crystal  space group  functional  atomic volume [Å3/atom]  observed
Cd2GeO4  Cmcm  r2SCAN meta-GGA  13.3  Cd2GeO4 (Pnma): volume 13.54 Å³/atom (diffraction)
rhombohedral Lu2CaCF4  R-3m  r2SCAN meta-GGA  13.5  -